DFT results

r²SCAN predicts that Mn substituting for Ni in Ru3Ni [P-6m2] (under +1% of biaxial strain in the (0001) plane, 1 in 9) has a density of electronic states g(E) within roughly 0.4 eV on either side of the Fermi level of 0.966 states/eV per atom, a spin polarization near the Fermi level of -10.10 %, a M_tot per cell of 6.094 μB and a maximum spin magnetic moment on a single atom of 3.539 μB. HSE06@PBE predicts that the (0001) surface plane of beta-Si3N4 (4.4 Å film) has an electron affinity (EA) of 4.13 eV. In experiments on Si3N4 (amorphous), the electron affinity is 2.1 eV. PBE gives a Si-on-Ga substitution (SiGa) (site 2 of 3) in Ga6AsN5 [P31m, trigonal] (1 in 18) an energy of substitution of 0.09 eV. rSCAN gives an O-on-N substitution (ON) (site 1 of 3) in Hf3CN2 [P2/m, monoclinic] (1 in 8) a density of electronic states g(E) within roughly 0.4 eV on either side of the Fermi level of 0.254 states/eV per atom. r2SCAN+D3(BJ)-ATM gives the (10-10) surface plane of Al6As5P [P31m, trigonal] (18.1 Å film) a γ_surf of 0.91 J/m^2. SevenNet-0 (machine-learned potential) gives the (010) surface plane of RbAlO2 [Pna21, orthorhombic] (11.9 Å film) a γ_surf of 1.06 J/m^2. PBE+D3(BJ) predicts that the (110) surface of CaHF [F-43m] (5.7 Å film) has an electron affinity (EA) of 0.68 eV. LDA predicts that InGaZnO4 [R3m] has a calculated smallest direct gap of 1.192 eV. When InGaZnO4 (R-3m) is measured, the band gap is 3.5 eV (single crystal). LAK gives HfZrN2 [C2/m, monoclinic] a density of electronic states g(E) within roughly 0.4 eV on either side of the Fermi level of 0.300 states/eV per atom. PET-OMAD-S (machine-learned potential) gives Ba3SrBi2 [Immm, orthorhombic] a mean atomic volume of 42.2 A^3/atom. HSE06@PBE gives Al2O3 [R3m, rhombohedral] a calculated largest E_g near the Fermi energy of 6.070 eV and a calculated energy separation between the highest filled and lowest empty states of 6.070 eV. When Al2O3 (phase not stated) is measured, the band gap is 9.0 eV (bulk). PET-OMat-S (machine-learned potential) gives PbSnTe2 [P4/mmm, tetragonal] a mean atomic volume of 34.3 A^3/atom. r²SCAN gives PdSn4 [Ccce, orthorhombic] (remark: doubtful: it includes the strain energy of another functional's geometry) a ΔE_f of -0.16 eV per atom. When PdSn4 (Ccce) is measured, the formation enthalpy is -135 kJ/mol. PBE gives Hf4AgIn [C2/m] a minimum interatomic distance of 2.982 Å. PBEsol gives an In-on-Si substitution (InSi) (next to 6 Ni and 3 Pt) in NiPtSi [P31m, trigonal] (1 in 9) a density of electronic states g(E) within roughly 0.4 eV on either side of the Fermi level of 0.378 states/eV per atom. PET-OMat-S (machine-learned potential) gives Mg2SnSiN4 [I-4, tetragonal] a mean atomic volume of 12.5 A^3/atom.